Compound, Space group, Method, Result, experiment
Na4Ag2Br3Cl3, "Amm2, #38", PBEsol, longitudinal acoustic velocity (polycrystalline average) 3.486 km s⁻¹; v_t (polycrystal) 1.792 km s⁻¹; Θ_D (elastic) 210.1 K, -
Ca3Al2Te6, R3, r2SCAN, hole effective mass (harmonic mean over directions) 1.225 m₀, -
rutile SnO2, P42/mnm, HSE06, calculated bandgap 2.8 eV, "band gap 3.6 eV (300 K, optical)"
Ge3SnO8, "Pmmm, #47", WC, calculated bandgap 0.4 eV, -
Mo6IrAl, "Pm-3, #200", HSE06, calculated bandgap 0.0 eV, -
NaSnAs, "R3m, #160", PBEsol0, calculated direct band gap 1.684 eV, "NaSnAs (P63mc): smallest direct gap 0.76 eV (powder, diffuse reflectance)"
Ta2AgBr12, P-1, rVV10, average volume per atom 30 Å³/atom, -
B5N4P, "Imm2, #44", HSE06, E_f -0.8 eV/atom, -